DFT results

formula; space group; system; method; remark; result; measured
Cr2Cu2Ba2TeS5; Pm; -; HSEsol; -; maximum site-projected spin moment 3.079 Bohr magnetons; -
CsVCl3; P63/mmc; +1% biaxial strain in the (0001) plane; M06-SX; doubtful: the run may have ended in a false, metastable or unconverged electronic or spin state; maximum site-projected spin moment 2.282 Bohr magnetons; unstrained CsVCl3 (P63/mmc): ordered moment = 1.97 μB (for V, neutron diffraction)
MoMnAs2; Pmn21; spins up-up-down-down; hybrid DFT (HSE06); -; maximum site-projected spin moment 3.668 Bohr magnetons; -
Ga2Co2S5; P63/mmc; on the lattice of Fe2Ga2S5; hybrid DFT (HSE06); -; maximum site-projected spin moment 1.228 Bohr magnetons; -
NdHI2; R3m; -; rVV10; not the ground state; maximum site-projected spin moment 2.896 Bohr magnetons; -
MnS6F2; C2/m; spins alternating (110) planes; PBEsol+U+SOC; -; "maximum site-projected spin moment 4.639 Bohr magnetons; maximum absolute local orbital moment 0.001 Bohr magnetons"; -
V2Ni2CoO8; Cmce; -; DFT (r2SCAN); -; maximum site-projected spin moment 2.650 Bohr magnetons; -
Mo2Re2S3Te5; P3m1; at 2 GPa; HSE03; -; maximum site-projected spin moment 0.741 Bohr magnetons; -